## WMo3 (P4/mmm), on the lattice of NbMo3
GGA-PBEsol results
ρ(300 K): 6 μΩ-cm

## SrIn4 (I4/mmm)
r2SCAN+D3(BJ) results
density of states within about 0.2 eV of the Fermi energy: 0.215 states/eV per atom

## trigonal Ta₂VCN₂ (P3m1)
GGA-PBEsol results
density of states within about 0.2 eV of the Fermi energy: 0.487 states/eV per atom
Voigt–Reuss–Hill shear modulus: 215.8 GPa
VRH-averaged elastic modulus E: 532.0 GPa
c11: 604.1 GPa
c12: 202.2 GPa
c13: 138.3 GPa

## OsC2 (Pmmn)
PET-OMAD-S (machine-learned potential) results
mean atomic volume: 11 Å3/atom

## HfTa3B8 (P6/mmm)
GGA-PBEsol results
elastic Debye temperature θ_D: 669.4 K

## alpha-Ti (P6₃/mmc)
GGA-PBEsol results
mean atomic volume: 17 Å3/atom
observed: volume = 17.64 Å³/atom (diffraction)

## tetragonal SrCaO₂ (P4/mmm)
PET-OMAD-S (machine-learned potential) results
mean atomic volume: 15 Å3/atom

## C15 HfZn₂ (Fd3̄m), (001)-plane biaxial strain: -0.8%
GGA-PBEsol results
300 K lattice-scattering resistivity in the basal plane: 72.13 μΩ-cm
300 K lattice-scattering resistivity along c: 63.81 μΩ-cm
electron-phonon coupling strength λ: 0.751
electronic mean free path at T = 300 K: 1.872 nm

## epsilon-TiH₂ (I4/mmm)
r²SCAN results
density: 3.889 g/cm³
average nearest-neighbor distance: 1.908 Å
lattice parameter a: 3.195 Å
unit-cell edge length c: 4.172 Å
shortest interatomic distance involving Ti: 1.908 Å
observed: density = 3.9 g/cm³ (tetragonal), a = 4.44 Å (ε, face-centred tetragonal, face-centred tetragonal cell, cathodically formed hydride layer)

## tetragonal HfVCSi (P4/mmm)
GGA-PBE results
mean atomic volume: 14 Å3/atom

## cubic La₃LuS₄ (Pm3̄m)
GGA-PBEsol results
density of states within about 0.4 eV of the Fermi energy: 0.507 states/eV per atom
Voigt–Reuss–Hill shear modulus: 43.44 GPa
VRH-averaged elastic modulus E: 113.0 GPa
max. Γ phonon freq. (computed cell): 292.1 cm⁻¹
E_mix (ref. LaS and LuS, both Fm3̄m): 66.31 meV per atom
Poisson's ratio ν_H in the Hill approximation: 0.300

## hcp K
GGA-PBEsol results
300 K lattice-scattering resistivity in the basal plane: 5.295 μΩ-cm
300 K lattice-scattering resistivity along c: 5.659 μΩ-cm
electronic mean free path at T = 300 K: 40.67 nm
observed: K (Im-3m): resistivity = 7.19 μΩ cm (293 K), resistivity = 7.2 μΩ cm (polycrystal, 293 K, handbook value)

## antifluorite Mg₂Si, (001)-plane biaxial strain: -2.25%
PBEsol+D3(BJ) results
total energy per atom referenced to zero strain: 10.16 meV per atom
mean in-plane normal stress in the tension-positive convention: -3.601 GPa

## fluorite-type PtIn₂
PET-OMAD-S (machine-learned potential) results
Voigt–Reuss–Hill shear modulus: 26.67 GPa
VRH-averaged elastic modulus E: 73.39 GPa
c11: 131.5 GPa
c12: 82.12 GPa
c44: 28.08 GPa
Poisson's ratio ν_H in the Hill approximation: 0.376

## CdI2-type ZnH₂O₂
r2SCAN+D3(BJ) results
remark: doubtful
avg. NN distance at the Zn site (6 neighbors): 2.107 Å

## GaIn2P3 (P3m1)
GGA-PBEsol results
bulk modulus: 71 GPa

## cubic BaF₂, uniaxially strained by -1.5% along [110]
MS2 results
remark: doubtful
directional harmonic mean hole mass ⟨1/m_h*⟩⁻¹: 3.684 m_e

## trigonal GaBNP (P3m1), +3.6% biaxial strain parallel to (0001), zero out-of-plane strain
AM05 results
total energy per atom referenced to zero strain: 36.64 meV per atom
mean in-plane normal stress in the tension-positive convention: 12.99 GPa

## hexagonal close-packed Li, uniaxially strained by +1.5% along [0001]
revPBE+D3(BJ) results
mean atomic volume: 17 Å3/atom
observed: unstrained Li (P63/mmc): volume = 21.34 Å³/atom (78 K, diffraction)

## cubic CeO₂, (001)-plane biaxial strain: -1%
LAK results
computed minimum direct band gap: 2.282 eV
observed: unstrained CeO2 (fluorite, Fm-3m): smallest direct gap = 3.37 eV (powder, diffuse reflectance)

## γ-MoC (P-6m2), +0.75% uniaxial strain along [11-20]
GGA-PBE results
mean atomic volume: 10 Å3/atom

## Cu2InAlO4 (R-3m)
PET-OMat-S+D3(BJ) (machine-learned potential) results
Voigt–Reuss–Hill shear modulus: 43.07 GPa
VRH-averaged elastic modulus E: 117.6 GPa
c11: 193.4 GPa
c12: 82.85 GPa
c13: 102.9 GPa
c33: 432.0 GPa

## NaI (Fm-3m)
PBE0@PBE results
computed minimum direct band gap: 5.411 eV
observed: band gap = 5.8 eV

## LiZnP (F-43m)
GGA-PBEsol results
conduction-band effective mass: 0.31 m_e

## beta-HgS (F4̄3m)
GGA-PBEsol results
Voigt–Reuss–Hill shear modulus: 15.88 GPa
VRH-averaged elastic modulus E: 43.79 GPa
c11: 71.12 GPa
c12: 54.68 GPa
c44: 24.63 GPa
Poisson's ratio ν_H in the Hill approximation: 0.379
observed: C11 = 81.3 GPa (cubic), C12 = 62.2 GPa (β, 300 K), C44 = 26.4 GPa (β, 300 K)

## zinc blende CdS
r²SCAN results
Poisson's ratio ν_H in the Hill approximation: 0.371
v_L (polycrystal): 4.211 km/s
polycrystalline transverse sound velocity: 1.907 km/s
elastic Debye temperature θ_D: 217.4 K
observed: CdS (P63mc): Poisson's ratio = 0.364 (isotropic average of measured elastic constants), longitudinal speed of sound = 4.5 km/s (single crystal, 300 K, piezoelectrically active mode), Debye temperature = 215 K (from elastic constants, low-temperature limit, T = 0); CdS (hexagonal, point group 6mm, P63mc): transverse speed of sound = 1.8 km/s (single crystal, shear mode)

## chalcopyrite AgGaSe₂ (I4̄2d)
GGA-PBE results
computed band gap: 0.2 eV
observed: band gap = 1.8 eV (chalcopyrite, 298 K, direct)

## cubic Rb₄ICl₃ (Pm3̄m)
GGA-PBEsol results
density: 3.045 g/cm³
average nearest-neighbor distance: 3.397 Å
lattice parameter a: 6.794 Å
mean interatomic distance between chlorine and its 6 nearest neighbouring atoms: 3.397 Å
mean interatomic distance between iodine and its 6 nearest neighbouring atoms: 3.397 Å

## ScAl2N3 (I-4m2)
DFT-LDA results
computed minimum direct band gap: 2.368 eV

## hexagonal NiAg₃ (P6̄m2)
PET-OMat-S (machine-learned potential) results
enthalpy of formation: 0.2 eV/atom

## β-cristobalite SiO2 (I-42d), +2% biaxial strain in the (001) plane
PET-OMAD-S+D3(BJ) (machine-learned potential) results
mean atomic volume: 15 Å3/atom
observed: unstrained SiO2 (P3221): volume = 12.54 Å³/atom (diffraction)

## B2NAs (P-4m2), +1% biaxial strain in the (001) plane
DFT-LDA results
total energy per atom referenced to zero strain: 2.642 meV per atom
mean in-plane normal stress in the tension-positive convention: 4.453 GPa